Simulation summary

[HSE06@PBE] CuPt-ordered GaP0.5As0.5, neutral arsenic-on-phosphorus antisite defect, periodic cell with 28 atoms: theoretical maximum gap around the Fermi energy = 1.459 eV, theoretical electronic gap between occupied and empty levels = 1.459 eV; vs measured: undoped GaP0.5As0.5 (alloy, F-43m): band gap 2.0 eV (300 K)
[HSE06@PBE] zinc-blende boron phosphide: theoretical bandgap = 1.96 eV; vs measured: band gap 2.0 eV (zinc blende)
[RPBE] intermetallic CoCu5(0 0 1) (No. 10), 18.5 Å thick (remark: doubtful: it includes the strain energy of another functional's geometry): surface energy per unit area = 1.50 J m⁻²
[DFT (PBEsol)] Ti3CN2 (No. 164), neutral carbon interstitial, periodic cell with 24 atoms: displacement d_max of the most displaced host atom = 0.599 Å